DFT results

ZrCu2Ge (Fm-3m) by DFT-HSE06 => calculated band gap 0.00 eV
Pb$_4$F$_4$I$_3$Br (I4mm, tetragonal) by DFT-HSE06 => calculated band gap 2.79 eV
rhombohedral perovskite AlBiO$_3$ by DFT-HSE06 => calculated band gap 4.22 eV
Zr$_2$ScAl (P4mm, tetragonal) by DFT-r2SCAN => calculated band gap 0.00 eV
Ga$_2$Br$_4$ICl (Cm, monoclinic) by DD-r²SCANH => calculated band gap 4.11 eV
orthorhombic ruthenium diboride, strained +1.5% in shear between [001] and [100] by DFT-HSE06 => calculated band gap 0.00 eV; vs observed: unstrained RuB2 (orthorhombic layered, puckered boron honeycomb, Pmmn): band gap 0 eV (metallic, no gap)
LiAgAl2TeSe3 (Cm) by DFT-HSE06 => calculated band gap 2.04 eV
MoV$_5$ (P-3m1, trigonal) by HISS (remark: doubtful: it relaxed to a cell whose proportions differ from the given one's by over 8%) => calculated band gap 0.00 eV
Ge$_5$Si$_2$C (P3m1, trigonal), ε_[11-20] = +1.5%, uniaxial by TASK => calculated band gap 0.00 eV
molybdenum mononitride (MoN) (P6$_3$/mmc, hexagonal), +1.2% (11-20) biaxial strain by DFT-r2SCAN => calculated band gap 0.00 eV; vs observed: unstrained MoN (phase not stated): band gap 0 eV (a metal, no gap)
Ta$_2$BaAs$_2$O$_{11}$ (R-3m, rhombohedral), -2.4% (11-20) biaxial strain by GW (G0W0 from HSE06) => calculated band gap 5.24 eV
Ga$_4$CdP$_4$Se (R3m, rhombohedral), ε_[0001] = +0.5%, uniaxial by DFT-PBEsol => calculated band gap 1.16 eV
YGaN2 (R3m) by B3PW91 => calculated band gap 2.71 eV
TaLi$_7$O$_6$ (R3, rhombohedral), ε_[0001] = -1.2%, uniaxial by QSGW => calculated band gap 8.16 eV
W$_3$MoS$_8$ (P-6m2, hexagonal) by DFT-HSE06 => calculated band gap 1.84 eV; vs observed: Mo0.25W0.75S2 (alloy, P63/mmc): optical gap 1.9 eV (1 layer, reflectance contrast at room temperature)
V5Zn (Cmmm) by SOGGA11 => calculated band gap 0.00 eV
Ti5Pt3 (Cmmm) by WC => calculated band gap 0.00 eV
AlCo$_2$Si$_2$ (P-3m1, trigonal), +0.75% (10-10) biaxial strain by DFT-HSE06 => calculated band gap 0.00 eV
Ba$_2$OS (R-3m, rhombohedral) by DFT-HSE06 => calculated band gap 3.03 eV
Cd$_3$Be$_2$SSe$_4$ (Imm2, orthorhombic) by DFT-HSE06 => calculated band gap 2.32 eV
SnGeSiO$_6$ (P312, trigonal), -1.5% (0001) biaxial strain by N12 => calculated band gap 2.65 eV
chalcopyrite magnesium silicon diphosphide (I-42d, tetragonal), ε_[100] = +2%, uniaxial by M06-SX => calculated band gap 1.91 eV; vs observed: unstrained MgSiP2 (I-42d): band gap 2.2 eV
K2CdGeS4 (C2), on the lattice of K2CdSnS4 by DFT-HSE06 => calculated band gap 3.26 eV
CoFe$_3$Nb$_2$ (R-3m, rhombohedral) by WC => calculated band gap 0.00 eV